Formula	Space group	Case	Method	Result	experiment
triclinic AuPbAsO4	P-1	-	GGA-PBEsol	m_e* 0.66 m0	-
hexagonal ZrP	P63/mmc	-	MS-B86bl	D(E) averaged from about 0.2 eV below to about 0.2 eV above E_F 0.285 states/eV per atom	-
Sn2Si3	R-3m	-	HSE06	calculated electronic band gap 0.41 eV	-
orthorhombic LaYPt2	Amm2	-	GAM	D(E) averaged from about 0.2 eV below to about 0.2 eV above E_F 0.723 states/eV per atom; mean Fermi speed 4.278 10⁵ m/s	-
triclinic LiS8	P-1	-	r²SCAN+D3(BJ)	D(E) averaged from about 0.2 eV below to about 0.2 eV above E_F 0.227 states/eV per atom	-
rhombohedral ZnAlInTiO6	R3	-	r²SCAN	static dielectric constant ε_0 19.6	-
CuLi	Pm-3m	on the lattice of PdLi	GGA-PBEsol	D(E) averaged from about 0.2 eV below to about 0.2 eV above E_F 0.304 states/eV per atom; mean Fermi speed 9.125 10⁵ m/s	-
hexagonal SrHgSn	P63mc	-2% uniaxial strain along [0001]	r²SCAN	unit cell dimension a 4.951 Å; unit-cell edge length c 8.190 Å; density 7.772 g/cm3; nearest-neighbor distance averaged over all atoms 3.059 Å; d_min(Sr–first shell) 3.298 Å; d_max from Sr to its first coordination shell 4.095 Å	-
B33 NiTi	-	-0.5% biaxial strain in the (001) plane	HSE06	lowest zone-center optical phonon frequency (negative if imaginary) 165.1 cm-1	-
rhombohedral ordered Sr0.5Ca1.5Rh3Zn	R3m	-	rev-vdW-DF2	D(E) averaged from about 0.4 eV below to about 0.4 eV above E_F 0.874 states/eV per atom	-
trigonal Pb5SnS4Se2	P-3m1	-	r²SCAN+rVV10	calculated E_g (direct) 0.347 eV	-
trigonal BaSi2	P-3m1	-	HSEsol	V/N 24.7 Å^3/atom	volume 25.20 Å³/atom (diffraction)